First-principles data

TlEu2S3 in P-3m1 by r2SCAN+rVV10 => average volume per atom 26.5 Å³ per atom
orthorhombic CrRuAs2 in #31 by r2SCAN meta-GGA => average volume per atom 15.6 Å³ per atom
tetragonal Sc2Zr2Zn in #139 by r2SCAN meta-GGA => average volume per atom 21.6 Å³ per atom
monoclinic C4HBr2NO2 in #14 by r2SCAN+rVV10 => average volume per atom 15.0 Å³ per atom [experiment: volume 15.94 Å³/atom (298 K, diffraction)]
NdGa in Cmcm by r2SCAN meta-GGA => average volume per atom 26.4 Å³ per atom [experiment: volume 26.04 Å³/atom (diffraction)]
tetragonal Zr2Pd2Cu in #127 by r2SCAN meta-GGA => average volume per atom 18.1 Å³ per atom
monoclinic Na3BP2 in #14 by r2SCAN meta-GGA => average volume per atom 22.8 Å³ per atom [experiment: volume 23.12 Å³/atom (diffraction)]
orthorhombic Sc2HfPd5 in #55 by r2SCAN meta-GGA => average volume per atom 17.0 Å³ per atom
hexagonal Sc3Ag4Ge2 in #189 by r2SCAN meta-GGA => average volume per atom 18.8 Å³ per atom
tetragonal SrRh2Zn2 in #139 by r2SCAN meta-GGA => average volume per atom 18.9 Å³ per atom
monoclinic TlUBr4 in #15 by r2SCAN+U => average volume per atom 34.7 Å³ per atom
tetragonal K2MnBr2F2 in #139 by r2SCAN+U => average volume per atom 22.3 Å³ per atom
rhombohedral Ni3Fe2Ti(PO4)6 in #146 by r2SCAN+U => average volume per atom 11.8 Å³ per atom
RhPt2Zn in P4/mmm by r2SCAN meta-GGA => average volume per atom 14.4 Å³ per atom
tetragonal ordered Nb2Ga0.5Al0.5 in #124 by r2SCAN meta-GGA => average volume per atom 17.2 Å³ per atom
orthorhombic Sc6IrCu5 in #65 by r2SCAN meta-GGA => average volume per atom 16.9 Å³ per atom
trigonal Sr6RhAg in #163 by r2SCAN meta-GGA => average volume per atom 44.3 Å³ per atom
K2NaPu3O12 in R-3m by r2SCAN meta-GGA => average volume per atom 16.3 Å³ per atom
tetragonal Nb5W4 in #139 by r2SCAN meta-GGA => average volume per atom 16.9 Å³ per atom
monoclinic Hf2TiNi2Pd2As4 in #6 by r2SCAN meta-GGA => average volume per atom 16.4 Å³ per atom
monoclinic AgS2Cl in #12 by r2SCAN+rVV10 => average volume per atom 22.4 Å³ per atom
Ra3Cm2MoO9 in P-3m1 by r2SCAN meta-GGA => average volume per atom 16.8 Å³ per atom
RbInP2O7 in P21/c by r2SCAN meta-GGA => average volume per atom 14.8 Å³ per atom [experiment: volume 14.66 Å³/atom (293 K, diffraction)]
triclinic C16H12ClFO2S in #2 by r2SCAN+rVV10 => average volume per atom 10.2 Å³ per atom